Calculated properties

Calculations on Co4P4Se3S (space group R3) (on the lattice of Rh4P4Se3S) with HSEsol yield a theoretical band gap of 1.57 eV. Calculations on Cs2RbTaS2Se2 (space group Fmm2) with v2-sregTM yield a theoretical band gap of 2.56 eV. With AM05, we obtain for cubic perovskite LaTiO3 a theoretical band gap of 0.00 eV. In experiments on LaTiO3 (Pnma), the band gap is 0.2 eV (300 K, optical conductivity). With DFT-HSE06, we obtain for SrMoPO2 (space group P4/mmm) (at 4 GPa) a theoretical band gap of 0.00 eV. Calculations on LuAuAg (space group I4mm) with DFT-HSE06 yield a theoretical band gap of 0.00 eV. With DFT-HSE06, we obtain for metacinnabar (HgS) a theoretical band gap of 0.00 eV. Experiment gives HgS (F-43m) an optical gap of 0.54 eV (film, absorption edge from transmission and reflection). Calculations on InGa6Sb5As2 (space group R3m) (+3% biaxial strain in the (0001) plane, other dimensions held) with DFT-r2SCAN yield a theoretical band gap of 0.00 eV. With MS2, we obtain for Ni2Au3CuSn6 (space group P-31m) a theoretical band gap of 0.00 eV. Calculations on TlUF6 (space group R-3) with revM06 (remark: doubtful: the k-points may have missed a band edge, or a crossing of bands) yield a theoretical band gap of 6.59 eV. With DFT-r2SCAN, we obtain for BiTe (space group Fm-3m) (+1.5% biaxial strain in the (001) plane) a theoretical band gap of 0.00 eV. Calculations on BaSrYFeO6 (space group F-43m) with DFT-r2SCAN yield a theoretical band gap of 0.76 eV. Calculations on CaVS3 (space group Pnma) with DFT (LDA) yield a theoretical band gap of 0.00 eV.